Computed values

We ran PBEsol on wurtzite GaP in P6_3mc ([11-20] axis strained uniaxially by -1%) (remark: without LO-TO splitting) and found that its highest zone-center phonon frequency is 368 cm⁻¹. In experiments on unstrained GaP (zinc blende, F-43m), the highest zone-centre phonon is 367 cm⁻¹ (Raman spectroscopy).
When h-MgO in P6_3/mmc is calculated with PBE, the theoretical band gap is 3.44 eV. When MgO (rock salt, Fm-3m) is measured, the band gap is 7.7 eV.
When beta-MnO2 is calculated with PBE (remark: not the ground state; doubtful), the density of states within about 0.2 eV of the Fermi level is 0.101 states/eV per atom and the spin polarisation near the Fermi level is 47.57 %.
We ran r2SCAN+D3(BJ) on CdCl2 in R-3m (biaxially strained by -0.75% in the (0001) plane) and found that its lowest optical phonon at the zone centre (negative if imaginary) is 137.0 cm⁻¹.